Simulation summary

According to DFT (r2SCAN), Al19Ga5Fe7 in R-3 has a lattice thermal conductivity along a at 300 K by the Boltzmann equation in r2SCAN of 1.08 W/(m K), a lattice thermal conductivity along b at 300 K by the Boltzmann equation in r2SCAN of 1.08 W/(m K), a lattice thermal conductivity along c at 300 K by the Boltzmann equation in r2SCAN of 1.05 W/(m K), a free path beyond which half of the heat is carried at 300 K by the Boltzmann equation in r2SCAN of 1.0 nm, a mean lattice thermal conductivity with one isotope of each element at 300 K by the Boltzmann equation in r2SCAN of 1.07 W/(m K) and a share of the heat-carrying phonons' scattering that is by four-phonon collisions at 300 K by the Boltzmann equation in r2SCAN of 17.3 %.

According to isotropic Eliashberg theory in r²SCAN, Ir5Si3 in R-3m has a superconducting temperature by isotropic Eliashberg theory of 0.0 K.

At the DFT (r2SCAN) level, Ta2ScN3 in R-3m shows a density of 11.66 g/cm³, an energy above competing phases of 40 meV/atom, a cohesive energy of 7.38 eV/atom and a states at Fermi level of 0.02 per eV per atom.

According to r²SCAN+rVV10, the InHgPSe (11-20) surface in R3m has a surface energy of 0.55 J/m2.

At the DFT (r2SCAN) level, Sc17Ti18N36 in C2/m shows a ratio of the second-greatest to the greatest of the three principal plasma energies of 0.97, a share of sunlight that a flat surface absorbs of 50 %, a transmittance of daylight through a film 10 nm thick of 67 %, a plasmonic quality −ε1/ε2 at 633 nm of 0.00, a reflectance at 633 nm of 12 % and a contrast of the reflectance between polarisations at 633 nm of 6 points.

At the DFT (r2SCAN) level, MnGeO4 in Pmmm (remark: without scattering by spins) shows a lattice thermal conductivity along a at 300 K by the Boltzmann equation in r2SCAN of 32.62 W/(m K), a lattice thermal conductivity along b at 300 K by the Boltzmann equation in r2SCAN of 33.09 W/(m K), a lattice thermal conductivity along c at 300 K by the Boltzmann equation in r2SCAN of 60.67 W/(m K), a mean lattice thermal conductivity with one isotope of each element at 300 K by the Boltzmann equation in r2SCAN of 43.50 W/(m K) and a lattice thermal conductivity in its best direction at 300 K by the Boltzmann equation in r2SCAN of 60.67 W/(m K).

At the AMSET without the carriers' screening of phonons (r²SCAN's bands fitted to HSE06's, with spin-orbit coupling) level, GeSbTe in Pnna (temperature: 600, bands: hse06, carriers: electrons, doping: 19) shows a mobility of electrons at 600 K by AMSET of 133 cm²/(V s), a mobility of electrons at 600 K by AMSET along the second-best axis of 134 cm²/(V s), a share of polar phonons in the pure crystal's scattering of electrons at 600 K of 92 %, a rate at which polar phonons scatter electrons in the pure crystal at 600 K of 45.1 per ps, a mobility with 10¹⁹ electrons per cm³ at 600 K by AMSET of 105 cm²/(V s) and a conductivity with 10¹⁹ electrons per cm³ at 600 K by AMSET of 168 S/cm.

At the DFT (r2SCAN) level, V3TiO in P4/nmm shows a net moment of 0.00 μB/atom.

According to hybrid DFT (HSE06), Sr11GaSb9 in Iba2 has a computed band gap of 1.36 eV.

At the Boltzmann equation in r²SCAN level, ZnMg2SbAs in P3m1 (temperature: 300) shows a mean lattice thermal conductivity at 300 K by the Boltzmann equation in r2SCAN of 1.31 W/(m K), a lattice thermal conductivity in its worst direction at 300 K by the Boltzmann equation in r2SCAN of 1.11 W/(m K), a ratio of the best direction's lattice thermal conductivity to the worst's at 300 K by the Boltzmann equation in r2SCAN of 1.27, a mean width of the phonons, as a share of their frequency, at 300 K by the Boltzmann equation in r2SCAN of 5.62 % and a share of the lattice thermal conductivity that is tunnelling between modes at 300 K by the Boltzmann equation in r2SCAN of 14.02 %.

At the DFT (r2SCAN) level, rhombohedral TiHgO3 in R3c shows a density of 8.54 g/cm³, an energy above competing phases of 71 meV/atom and a cohesive energy of 4.82 eV/atom.

At the DFT (r2SCAN) level, Ta3Al5La2Sr6O24 in R-3m shows a net moment of 0.00 μB/atom.

At the hybrid DFT (HSE06) level, NiRaO3 in R-3m shows a computed band gap of 1.59 eV.

According to DFT (r2SCAN), GaTa2C MAX phase in P63/mmc has a bulk modulus of 211 GPa.

At the DFT-PBEsol level, GaBaSi5 in Pnma shows a shear modulus of 60 GPa and a Young's modulus of 142 GPa.

At the r²SCAN, from the optical spectrum level, Cu3SiS4 in I-42m shows a plasma energy of the free electrons of 2.58 eV.

At the DFT (r2SCAN) level, InMg3O4 in Pm-3m shows a volume of 11.1 Å³/atom.

According to r²SCAN, at 300 K with vibrations, CoPaC2 in P4/nmm has a volume at 300 K with vibrations by r2SCAN of 11.52 Å³ per atom.

At the DFT (r2SCAN) level, Pd2Na4O in Pmma shows a net moment of 0.00 μB/atom.

According to G0W0 from r²SCAN, GaCdHg in I4mm has a lifetime of electrons at 2 eV by G0W0 of 11.8 fs, an inelastic mean free path of electrons at 2 eV by G0W0 of 17.8 nm, an inelastic mean free path of electrons at 5 eV by G0W0 of 3.6 nm, a lifetime of holes at 2 eV by G0W0 of 9.7 fs and an inelastic mean free path of holes at 2 eV by G0W0 of 12.2 nm.

According to DD-r²SCANH with spin-orbit coupling, Rb3ScB2O6 in Fd-3m has an excess of the least direct gap over the band gap by DD-r2SCANH of 0.00 eV.

According to DFT (r2SCAN), Ga3Fe2N5 in I-4m2 has a density of 5.76 g/cm³, an energy above competing phases of 30 meV/atom and a cohesive energy of 4.60 eV/atom.

According to hybrid DFT (HSE06), 2H-SnS2 has a computed least direct gap of 2.71 eV. In the lab, it shows a smallest direct gap of 2.88 eV (CdI2 type, single crystal, forbidden direct transitions, optical absorption).

At the DFT (r2SCAN) level, CoFeSi2 in P21 shows a volume of 10.7 Å³/atom.

At the ensemble Monte Carlo (on r²SCAN's valleys corrected by HSE06) level, BeZnS2 in I-42d (bands: hse06, direction: fastest, kelvin: 300, field: 100, length: 50) shows an electron mobility along the field by Monte Carlo of 220 cm²/(V s).

At the DFT (r2SCAN) level, α-Zn3P2O8 shows a net moment of 0.00 μB/atom.

At the DFT (r2SCAN) level, Y4Ba4K8Se11SI3Br in Pm shows a volume of 33.8 Å³/atom.

According to time-dependent LDA, WOsB4 in P-6m2 has a main peak of electron energy loss by TDDFT of 27.1 eV.

According to DFT (r2SCAN), VLiK2O4 in Pbca has a density of 2.50 g/cm³ and a cohesive energy of 4.81 eV/atom.

According to DFT (r2SCAN), antiperovskite Mn3NiN in Pm-3m has a magnetisation with spins free to turn of 0.00 T and a lead of the lowest order, collinear or not, over parallel spins of 60 meV per magnetic atom.

According to r²SCAN+rVV10, Y3GeSe2 in Immm has a volume of 24.4 Å³/atom.

At the DFT (r2SCAN) level, orthorhombic perovskite IrCaO3 shows a volume of 11.4 Å³/atom. In experiments on IrCaO3 (Cmcm), the volume is 11.31 Å³/atom (293 K, diffraction).